Simulation summary

| Compound | Space group | Case | measured | Functional | Remark | Mean atomic volume [A^3/atom] |
|---|---|---|---|---|---|---|
| ordered Hf0.5Ti0.5N | P4/mmm, No. 123 | - | - | SevenNet-0 (machine-learned potential) | - | 10.7 |
| corundum-type In2O3 | R-3c, No. 167 | - | volume = 12.61 Å³/atom (diffraction) | DFT (PBEsol) | - | 13.0 |
| ordered CoAgIn1.5Al1.5 | Pm, No. 6 | under biaxial strain of -3% in the (001) plane | - | PET-OMat-S (machine-learned potential) | - | 18.0 |
| NaMo6Se8 | R-3 | at 4 GPa | NaMo6Se8 (R-3) at ambient pressure: volume = 20.66 Å³/atom (300 K, diffraction) | r²SCAN+rVV10 | - | 19.6 |
| LaCo3B4O12 | R32 | +2% biaxial strain in the (0001) plane | - | SevenNet-l3i5 (machine-learned potential) | - | 10.5 |
| Na2CuF4 | P21/c, No. 14 | uniaxial [010] strain of +3% | unstrained Na2CuF4 (P21/c): volume = 12.26 Å³/atom (diffraction) | DFT (PBE) | - | 13.1 |
| ordered CdGe0.5Si0.5O3 | R3, No. 146 | uniaxial [0001] strain of +1.6% | - | DFT (PBEsol) | - | 10.9 |
| ordered PtNiSi0.5Ge1.5 | Pm, No. 6 | - | - | DFT (LDA) | - | 14.2 |
| ZnGeO2 | Cm, No. 8 | - | - | vdW-DF-cx | - | 12.4 |
| ordered Ga1.5Al0.5NAs | Cmm2, No. 35 | under biaxial strain of +1% in the (001) plane | - | MACE-MPA-0 (machine-learned potential) | doubtful: it relaxed to a cell whose proportions differ from the given one's by over 8% | 16.8 |
| GaAl2N3 | P3m1 | - | - | DFT (r2SCAN) | - | 10.7 |
| rutile NbO2 | P42/mnm, No. 136 | - | NbO2 (I41/a): volume = 11.68 Å³/atom (diffraction) | DFT (r2SCAN) | - | 11.8 |
| B2 AuCd | - | under biaxial strain of +1.6% in the (001) plane | unstrained AuCd (Pm-3m): volume = 18.30 Å³/atom (diffraction) | DFT (PBE) | - | 19.5 |
| EuPd4B4 | P42/n, No. 86 | - | - | PBE+U | - | 13.6 |
| Si2CGe | P-4m2, No. 115 | - | - | DFT (r2SCAN) | - | 15.1 |
| InP | - | - | volume = 25.03 Å³/atom (diffraction) | CHGNet 0.3.0 (machine-learned potential) | - | 26.4 |
| WTiS3Se | P3m1, No. 156 | under 1.5 GPa pressure | - | rev-vdW-DF2 | - | 18.4 |
| ordered ZrSn0.5Si0.5O4 | I-4m2, No. 119 | under biaxial strain of -1% in the (001) plane | - | rigid-ion Morse (force field) | - | 12.0 |
| ordered W0.5Mo0.5O3 | P4cc, No. 103 | - | - | DFT (PBEsol) | - | 13.4 |
| AlNbO4 | P-4m2, No. 115 | - | - | DFT (LDA) | - | 9.5 |
| ordered Ti0.25Hf0.75SeTe | P3m1, No. 156 | - | - | PBE+D3(BJ) | - | 25.5 |
| CuIn4AuSn4 | C2, No. 5 | - | - | DFT (PBE) | - | 25.2 |
| CoAgSi2 | Pmc21, No. 26 | under biaxial strain of -3% in the (100) plane | - | DFT (PBEsol) | - | 13.5 |
| ScTaCd2As2 | F222, No. 22 | - | - | PET-OMAD-S (machine-learned potential) | - | 18.4 |